Computed values

1. Ag3Cd (Pm-3m), lattice parameters set to Ag3In values: PET-OMat-S (machine-learned potential) lowest optical phonon frequency at Γ (imaginary shown as negative) 89.59 cm^-1
2. Li2ScGaS4 (I-4): r2SCAN+D3(BJ)-ATM average electron effective mass 0.81 m_0
3. K3InI4 (I4/mmm): PBEsol (remark: without LO-TO splitting) highest Γ-point phonon frequency 112 cm^-1
4. Bi2O2S (P-3m1), +1% biaxial strain in the (0001) plane: AM05 strain energy per atom 1.558 meV/atom, half-trace of the in-plane stress tensor (compression negative) 1.442 GPa
5. ZrPdAg2 (I4/mmm): BEEF-vdW E_f -0.21 eV/atom
6. Rh3Cu6InSn2 (C2/m): optB86b-vdW electronic density of states near the Fermi level (within about 0.4 eV) 0.379 states/eV per atom
7. ordered CuIn0.5Ga0.5SeS (Fmm2), -1.5% uniaxial strain parallel to [010]: HSE06 calculated band gap E_g 1.15 eV; vs experiment: CuIn0.5Ga0.5SeS (alloy, I-42d): band gap = 1.56 eV (nanostructure, 295 K, optical absorption)
8. In3AlP3Sb (Cm): HISS calculated direct band gap 1.177 eV
9. ordered Mg0.75Hg0.25Te (P-43m): BLYP lowest optical phonon frequency at Γ (imaginary shown as negative) 36.32 cm^-1
10. ordered Mg0.5Cd0.25Zn0.25Se (Pmm2): LDA (remark: doubtful) hole eff. mass (directional harmonic avg.) 0.385 m_0
11. ordered Mg0.6Zn0.4Se0.4Te0.6 (R3m): PBE0 calculated direct band gap 2.500 eV
12. ScCu4Cd (F-43m): HSE06 E_f -0.24 eV/atom
13. ordered MoS0.5Se0.5Te (P3m1): HSE06+D3(BJ) calculated direct band gap 0.765 eV
14. Re4CoNiSn6 (Immm): SevenNet-0 (machine-learned potential) (remark: doubtful: the cell and its end members may not have kept one structure) mixing enthalpy with respect to Cmmm Re2CoSn3 and Cmmm Re2NiSn3 1.120 meV/atom
15. Si3Ge2Sn (P3m1): HSE06 calculated band gap E_g 0.39 eV
16. YSeO3F (P21/m), +0.75% uniaxial strain along [100]: PBEsol lowest optical phonon frequency at Γ (imaginary shown as negative) 49.34 cm^-1, average ε_∞ 3.031, polarization-averaged long-wavelength refractive index 1.741